Calculated properties

* PbS (space group P21/m): PBEsol, harmonic lowest Γ-point optical phonon frequency (PBEsol, negative if imaginary) 13 cm⁻¹, GGA-PBEsol frequency of the top Gamma-point phonon excluding the LO shift 283 cm⁻¹, PBEsol frequency of the softest cell-doubling mode (negative values denote imaginary modes) 3 cm⁻¹, PBEsol highest phonon frequency ω_max 285 cm⁻¹ [lab value: PbS (Fm-3m): highest zone-centre phonon 65 cm⁻¹ (at 300 K)]
* tetragonal ZnV2O6 (space group I4/mmm): PBEsol, harmonic lowest Γ-point optical phonon frequency (PBEsol, negative if imaginary) -7 cm⁻¹, GGA-PBEsol frequency of the top Gamma-point phonon excluding the LO shift 1030 cm⁻¹, PBEsol frequency of the softest cell-doubling mode (negative values denote imaginary modes) -10 cm⁻¹, PBEsol highest phonon frequency ω_max 1038 cm⁻¹ [lab value: ZnV2O6 (C2/m): highest zone-centre phonon 914 cm⁻¹ (powder, Raman)]
* monoclinic Tl2AuTaSe4 (space group C2): PBEsol, harmonic lowest Γ-point optical phonon frequency (PBEsol, negative if imaginary) 16 cm⁻¹, GGA-PBEsol frequency of the top Gamma-point phonon excluding the LO shift 267 cm⁻¹, PBEsol frequency of the softest cell-doubling mode (negative values denote imaginary modes) -10 cm⁻¹, most negative imaginary-mode wavenumber calculated with the PBEsol functional (0 if none) -10 cm⁻¹, PBEsol highest phonon frequency ω_max 273 cm⁻¹
* orthorhombic LuO(OH) (space group Pca21): PBEsol, harmonic lowest Γ-point optical phonon frequency (PBEsol, negative if imaginary) 91 cm⁻¹, GGA-PBEsol frequency of the top Gamma-point phonon excluding the LO shift 3500 cm⁻¹, PBEsol frequency of the softest cell-doubling mode (negative values denote imaginary modes) 41 cm⁻¹, most negative imaginary-mode wavenumber calculated with the PBEsol functional (0 if none) 0 cm⁻¹, PBEsol highest phonon frequency ω_max 3507 cm⁻¹, average phonon frequency (PBEsol) 632 cm⁻¹